Compound & Space group & System & Method & Remark & Result & lab value \\
\hline
ScAsS & No. 129 & neutral Sc monovacancy, 48-atom cell, from the pure elements & HSE06 hybrid DFT & doubtful: it includes the strain energy of another functional's geometry & formation energy 6.7 eV & - \\
NiCoSi & No. 62 & (001)-oriented surface, 3.5 Å film & r2SCAN meta-GGA & - & density of states within about 0.2 eV of the Fermi level 0.650 states/eV per atom; spin polarisation near the Fermi level -13.29 %; largest spin moment on one atom 1.572 μB & - \\
Mg2HgZnS4 & I-42m & - & HLE16 & - & calculated widest gap near the Fermi level 2.874 eV; calculated gap between filled and empty levels 2.874 eV & - \\
GaCuAuSc & No. 216 & Pd on the Cu site, 1 in 8 & vdW-DF2 & - & substitution energy -0.9 eV & - \\
HfSnGe2O8 & Imm2 & neutral H interstitial, 36-atom cell & r2SCAN meta-GGA & - & largest shift of a host atom 0.223 Å & - \\
VMo3S4Se4 & No. 44 & W on the Mo site (next to 4 S and 2 Se), 1 in 6 & HSE06 hybrid DFT & - & density of states within about 0.4 eV of the Fermi level 0.210 states/eV per atom & - \\
TiSnAg2S4 & No. 31 & (110)-oriented surface, 10.5 Å film & DFT-LDA & - & ionization potential 5.7 eV & - \\
ZrScTe & No. 129 & (001)-oriented surface, 7.9 Å film & HISS & - & calculated band gap 0.0 eV & - \\
GaBNP & No. 12 & atomically thin sheet, 2 layers & DFT-LDA & - & ionization potential 5.8 eV & - \\
L21 SnNi2Zr & - & - & BEEF-vdW & - & volume 16 Å³/atom & volume = 15.45 Å³/atom (diffraction) \\
WTa & No. 227 & (110)-oriented surface, 9.1 Å film & r²SCAN+SOC & - & surface energy 3.0 J/m2 & - \\
Mn2KRbF6 & No. 121 & - & r2SCAN meta-GGA & not the ground state & largest spin moment on one atom 4.624 μB & - \\
orthorhombic MnCsO4 & No. 62 & (001)-oriented surface, 7.9 Å film & r²SCAN+rVV10 & - & electron affinity 5.0 eV & - \\
Bi2MgO4 & No. 12 & (010)-oriented surface, 5.0 Å film & HSE06 hybrid DFT & - & calculated smallest direct gap 2.786 eV & - \\
RhIrLaAs2 & No. 67 & P on the As site (4-fold site), 1 in 12 & optB88-vdW & doubtful: it includes the strain energy of another functional's geometry & substitution energy -0.7 eV & - \\
VCu2S4 & No. 111 & atomically thin sheet, 2 layers & optB86b-vdW & - & work function 6.1 eV & - \\
PbGe2Br6 & No. 12 & atomically thin sheet, 1 layer & HISS & - & electron effective mass 0.30 m_e & - \\
InSeO3F & No. 11 & As on the O site (2-fold site), 1 in 12 & MS0 & - & net spin moment of the cell 1 μB; largest spin moment on one atom 0.394 μB & - \\
IrHf4As & No. 124 & - & HSE06 hybrid DFT & - & density of states within about 0.4 eV of the Fermi level 0.632 states/eV per atom & - \\
AlInP2 & No. 122 & (110)-oriented surface, 4.0 Å film & DFT (PBEsol) & - & surface energy 0.7 J/m2 & - \\
Al2Au2U & No. 67 & La on the U site, 1 in 6 & DFT (PBEsol) & not the ground state & density of states within about 0.4 eV of the Fermi level 1.483 states/eV per atom; spin polarisation near the Fermi level 63.39 %; net spin moment of the cell 12.07 μB; largest spin moment on one atom 2.247 μB & - \\
La8GeP3Te4 & No. 166 & Br on the Te site (site 1 of 2), 1 in 8 & r2SCAN meta-GGA & - & lattice constant a 8.772 Å; lattice constant c 22.41 Å; mean distance from the doped site to its 6 nearest neighbours 3.288 Å; change in volume per atom -0.665 % & - \\
MoWSe2Te2 & No. 8 & - & HSE06+D3 & - & calculated smallest direct gap 1.478 eV & - \\
CoTe & No. 129 & Au on the Co site, 1 in 16 & rVV10 & - & substitution energy 0.7 eV & - \\